Q: What does PBE+D3(BJ) give for a freestanding sheet of InGaSe2 in R3m (2 layers) (remark: doubtful)?
A: The VBM depth below vacuum is 5.74 eV.

Task: estimate the DFT (PBE) result for the (001) surface of TiO2 in Pnma (18.0 Å film).
Answer: VBM depth below vacuum 6.61 eV
In the lab, TiO2 (P42/mnm) shows an ionisation energy of 7.36 eV (single crystal, (001) face, photoelectron spectroscopy).

Task: estimate the DFT (PBEsol) result for the (11-20) surface of Pb4SnS2Se3 in R-3m (4.3 Å film).
Answer: VBM depth below vacuum 4.59 eV

Q: What does vdW-DF-cx give for a freestanding sheet of 2H-WS2 (2 layers)?
A: The VBM depth below vacuum is 5.48 eV.
Experiment gives WS2 (R3m) an ionisation energy of 5.74 eV (film, 1 layer).

Task: estimate the DFT (r2SCAN) result for the (11-20) face of Al2CS in R3m (6.9 Å film).
Answer: VBM depth below vacuum 4.91 eV

Task: estimate the AM05 result for the (110) face of MgCrO4 in I41/amd (7.0 Å film) (remark: doubtful).
Answer: VBM depth below vacuum 7.33 eV

Q: What does DFT (LDA) give for the (100) face of SnSi in Pmma (4.2 Å film, hydrogen-capped)?
A: The VBM depth below vacuum is 4.99 eV.

Task: estimate the DFT (LDA) result for the (010) surface of Pb2ZrTiO6 in Amm2 (12.0 Å film).
Answer: VBM depth below vacuum 5.67 eV

Q: What does DFT (PBE) give for the (110) face of ZrPtSi in F-43m (10.8 Å film)?
A: The VBM depth below vacuum is 3.86 eV.

Task: estimate the r²SCAN+rVV10 result for a freestanding sheet of HfZrSe4 in C2/m (1 layer).
Answer: VBM depth below vacuum 5.84 eV

Q: What does MS2 give for the (100) face of Ga2AlAs2Sb in I-4m2 (4.2 Å film)?
A: The VBM depth below vacuum is 5.12 eV.

Task: estimate the hybrid DFT (HSE06) result for the (10-10) surface of wurtzite GaSb in P63mc (14.9 Å film).
Answer: VBM depth below vacuum 4.80 eV
As measured, GaSb (F-43m) has an ionisation energy of 4.76 eV.